DFT results

Experiment gives KCu3S2 (C2/m) a band gap of 1.46 eV (powder, UV-vis absorption). r2SCAN predicts that KCu3S2 [R-3m] has a computed E_g of 0.26 eV. GAM gives AlSc₂Si₂ [Immm, orthorhombic] a computed E_g of 0.00 eV. r2SCAN gives Zn₄AuBa₅ [P4/mmm, tetragonal] (-1.5% strain applied along the [100] axis) a computed E_g of 0.00 eV. SCC-DFTB+LJ (tight binding) gives C₂₀H₁₆ [P-1, triclinic] (at a pressure of 4.5 GPa) a computed E_g of 3.65 eV. HSE06+D3 predicts that C6I6 [P21/c] (-2.25% biaxial strain in the (001) plane, other dimensions held) has a computed E_g of 2.05 eV. PBEsol predicts that MgPb2SSe2 [Cmc21] (on the lattice of MgCd2SSe2) has a computed E_g of 0.00 eV. HSE06 gives MoSn3Se8 [P-3m1] a computed E_g of 0.00 eV. rev-vdW-DF2 gives SnZrSe₂Te₂ [P-3m1, trigonal] ((0001) in-plane biaxial strain of -3%) a computed E_g of 0.00 eV. rVV10 predicts that AuHf₃N [Pm-3m, cubic] ((110) in-plane biaxial strain of -2%) has a computed E_g of 0.00 eV. In experiments on Mn3Si (Fm-3m) at ambient pressure, the band gap is 0 eV (metallic, no gap). OFR2 predicts that Mn3Si [Pm-3n] (at 8 GPa) has a computed E_g of 0.00 eV. HSE06 gives Ti4SnSiC2 [P-6m2] (-1% uniaxial strain along [11-20]) a computed E_g of 0.00 eV. MS-B86bl predicts that Ni3In2Te2 [C2/m] (on the lattice of Ni3Bi2Te2) has a computed E_g of 0.00 eV. HSE06 predicts that SnNb₂Te₆ [C2/m, monoclinic] has a computed E_g of 0.00 eV. HISS gives Pt₆Ba₂Si [C2/m, monoclinic] (fixed Ca₂Pt₆Si cell) a computed E_g of 0.00 eV. r2SCAN predicts that Ta5Fe [Cmmm] has a computed E_g of 0.00 eV. In the lab, unstrained Ca3Cu2O4Cl2 (I4/mmm) shows a band gap of 1.4 eV (single crystal, 77 K, scanning tunnelling spectroscopy). r2SCAN predicts that Ca3Cu2O4Cl2 [I4/mmm] (-2% biaxial strain in the (100) plane) has a computed E_g of 0.00 eV.